With HSE06 hybrid DFT, we obtain for In substituting for Ga (4-fold site) in Ca2Ag4ZnGa3 (C222) (1 in 9) (remark: doubtful: it includes the strain energy of another functional's geometry) a substitution energy E_sub of -0.05 eV.

With HSE06 hybrid DFT, we obtain for InSb3Se6 (P2_1/m) a calculated band gap of 0.84 eV.

Calculations on Mg replacing Ag in TiMo5IrAg (Pmm2) (substitution level 1/4) with PET-OMAD-S (machine-learned potential) yield a substitution energy E_sub of -0.55 eV.

Experimentally, Ti5Sn3 (P63/mcm) has a = 8.04, c = 5.45 Å (D8_8). Calculations on Ti5Sn3 (P6_3/mcm) with r2SCAN meta-GGA yield a cell parameter a of 8.039 Å and a lattice constant c of 5.426 Å.

Calculations on Al replacing Fe in Cs4FeO3 (P-1) (substitution level 1/4) with DFT (PBEsol) (remark: doubtful: the moment doesn't fit the electron count, so bands are partly filled on this k-mesh) yield a net spin magnetization integrated over the cell of 12 μB and a maximum spin magnetic moment on a single atom of 3.021 μB.

Calculations on an atomically thin sheet of VSn3SSe7 (Pm) (layer count 1) with rVV10 yield a density of states within about 0.2 eV of the Fermi energy of 0.264 states/eV per atom, a spin polarization near E_F of 42.29 % and a maximum spin magnetic moment on a single atom of 0.695 μB.

With HSE06 hybrid DFT, we obtain for the (010) facet of TbSeO3Cl (Pnma) (7.0 Å slab) an ionisation energy of 8.12 eV.

Calculations on Sc8SeS5 (Immm) with DFT (PBEsol) yield an enthalpy of formation of -1.67 eV/atom.

Calculations on the (10-11) facet of Ta7Cr6 (R-3m) (8.4 Å slab) with r2SCAN meta-GGA yield a γ_surf of 3.24 J/m^2.

Calculations on O replacing F (2-fold site) in CaAg5F8 (I-4) (substitution level 1/16) with DFT (PBEsol) yield a substitution energy E_sub of 1.66 eV.

With r2SCAN meta-GGA, we obtain for C replacing N (site 1 of 4) in ScIn3Al4N8 (C2) (substitution level 1/16) a calculated widest DOS gap near the Fermi level E_F of 1.058 eV and a calculated HOMO-LUMO energy gap ΔE_HL of 0.369 eV.

Measurements on MnAlGe (P4/nmm) find an ordered moment of 1.4 μB (powder, for Mn, neutron diffraction). Calculations on C38-type MnAlGe with HISS yield a density of states within about 0.4 eV of the Fermi energy of 0.257 states/eV per atom, a spin polarization near E_F of -6.32 % and a maximum spin magnetic moment on a single atom of 4.030 μB.